Simulation summary

GGA-PBEsol gives TaNbN2 (space group Pmmn) an average volume per atom of 10.4 Å3/atom.

SevenNet-0 (machine-learned potential) predicts that TaPb2AlO6 (space group Fm-3m) has a heat of formation of -2.24 eV atom⁻¹.

PET-OMat-S (machine-learned potential) predicts that an atomically thin sheet of BiAgCl4 (remark: without LO-TO splitting) has an ω_max(Γ) of 234 cm-1.

PET-OMAD-S (machine-learned potential) gives BiMgCs (space group P4/nmm) a stiffness matrix element C44 of 7.61 GPa, a Poisson's ratio (Hill) of 0.229, a polycrystalline longitudinal sound velocity of 2.357 km s⁻¹, a v_t (polycrystal) of 1.397 km s⁻¹ and an elastic Debye temperature θ_D of 137.9 K.

MACE-MPA-0+D3(BJ) (machine-learned potential) predicts that LiH2N (space group P-42_1m) has a heat of formation of -0.64 eV atom⁻¹. In experiments on LiH2N (I-4), the formation enthalpy is -179.5 kJ/mol, or -0.4651 eV/atom (single crystal, 298 K).

SevenNet-l3i5 (machine-learned potential) gives ZrOS (space group P2_13) a lowest zone-centre optic mode frequency (negative when imaginary) of 116.2 cm-1.

GFN1-xTB (tight binding) predicts that Mo3WS6Se2 (space group P-6m2) (remark: doubtful: it relaxed to a cell whose proportions differ from the given one's by over 8%) has an average volume per atom of 18.1 Å3/atom.

WC gives HfCrCN (space group Cm) a max. atomic spin moment m_s of 1.948 μ_B.

PET-OMat-S (machine-learned potential) predicts that SnSi5C6 (space group P3m1) ((0001)-plane biaxial strain: -4.5%, cell clamped out of plane) has a strain energy E_s of 77.95 meV atom⁻¹ and an average of the two in-plane principal stresses (tension taken as positive) of -27.08 GPa.

r²SCAN predicts that GeSb2Se2Te2 (space group R-3m) (biaxially strained by -1.5% in the (0001) plane) has an electronic DOS in a window of about ±0.2 eV centered on the Fermi energy of 0.134 states/eV per atom, a strain energy E_s of 2.929 meV atom⁻¹ and an average of the two in-plane principal stresses (tension taken as positive) of -1.002 GPa.

PET-OMat-S (machine-learned potential) predicts that Co6TaTi (space group P4/mmm) has a B_0 of 209 GPa.

GLLB-SC gives ordered AlP0.5As0.5 (space group P3m1) (+1.2% [0001]/[1-100] shear strain) a hole effective mass (harmonic mean over directions) of 0.411 m_0.

GGA-PBEsol gives Sn2GeSeTe2 (space group P3m1) an average volume per atom of 27.8 Å3/atom.

GGA-PBE predicts that Sr2ZrTiO6 (space group Amm2) has a relative total energy (P4/mmm phase taken as zero) of -0.23 meV atom⁻¹.

r²SCAN gives Sc2HgNaTe4 (space group P4/mmm) a calculated band gap of 0.00 eV.

GGA-PBE gives WMoN2 (space group P3m1) a heat of formation of -0.13 eV atom⁻¹.

r²SCAN gives sphalerite-type CdTe (+1% uniaxial strain parallel to [001]) a strain energy E_s of 0.246 meV atom⁻¹ and a uniaxial tensile stress (negative in compression) of 0.241 GPa.

GW (G₀W₀@PBE) gives ordered Sn0.5Ge0.5O2 (space group Cmmm) a calculated smallest direct gap of 1.929 eV.

PW91 gives Ti6InAlC2 (space group P4/mmm) (remark: doubtful: it includes the strain energy of another functional's geometry) a heat of formation of -0.61 eV atom⁻¹.

GGA-PBE predicts that an atomically thin sheet of BiSb3Se4Te2 (biaxially strained in plane by -1.6%) has a valence band maximum below the vacuum level of 5.51 eV.

PET-OMat-S (machine-learned potential) predicts that YP (space group Fm-3m) has a polycrystalline shear modulus in the Voigt-Reuss-Hill approximation of 56.19 GPa, an E_Hill of 137.3 GPa, a stiffness matrix element C11 of 192.8 GPa, a stiffness matrix element C12 of 27.25 GPa and a stiffness matrix element C44 of 43.16 GPa.

WC predicts that CdAl13Co2 (space group Amm2) (biaxially strained by +1% in the (001) plane) has an electronic DOS in a window of about ±0.4 eV centered on the Fermi energy of 0.472 states/eV per atom.

PBE0@PBE gives CaSnO3 (space group Amm2) a calculated smallest direct gap of 5.007 eV.

DFT-LDA gives ZnCd2Pt (space group P4/mmm) (+1% uniaxial strain parallel to [001]) (remark: doubtful) a strain energy E_s of 0.135 meV atom⁻¹.

PET-MAD-S 1.6 (machine-learned potential) predicts that PdYGe (space group F-43m) has a lowest zone-centre optic mode frequency (negative when imaginary) of 130.0 cm-1.

GGA-PBEsol gives ordered Hf0.25Ti0.75O2 (space group P2) a hole effective mass (harmonic mean over directions) of 1.983 m_0.

SevenNet-l3i5 (machine-learned potential) gives ZrSrO3 (space group Cmcm) an average volume per atom of 14.4 Å3/atom. When ZrSrO3 (Pnma) is measured, the volume is 13.79 Å³/atom (diffraction).

SevenNet-l3i5 (machine-learned potential) predicts that SnMgSi2O7 (space group C2) (+3.38% [001]/[010] shear strain) has a strain energy E_s of 3.871 meV atom⁻¹ and a tangential stress of 3.150 GPa.

optB88-vdW gives an atomically thin sheet of AlCuTe2 (uniaxial ΔL/L_0 = +3% along the in-plane direction orthogonal to a shortest lattice vector) a hole effective mass (harmonic mean over directions) of 0.412 m_0, a strain energy E_s of 5.677 meV atom⁻¹ and a 2D uniaxial stress σ (positive in tension) of 1.490 N/m.

GGA-PBEsol gives Ni6CoMn (space group R-3m) a lattice parameter a of 3.929 angstrom, a length of lattice vector c of 19.23 angstrom, a crystallographic density D_x of 9.032 g/cm3, a mean NN distance of 2.391 angstrom, a shortest Mn–X distance (X in the first shell) of 2.411 angstrom and a maximum distance from Mn to its first-shell neighbors of 2.412 angstrom.

GGA-PBE gives HfSi4C5 (space group R3m) (on the lattice of TiSi4C5) a calculated smallest direct gap of 1.319 eV.

r2SCAN+rVV10 gives HgMn2Te3 (space group Imm2) (remark: not the ground state) a max. atomic spin moment m_s of 4.432 μ_B.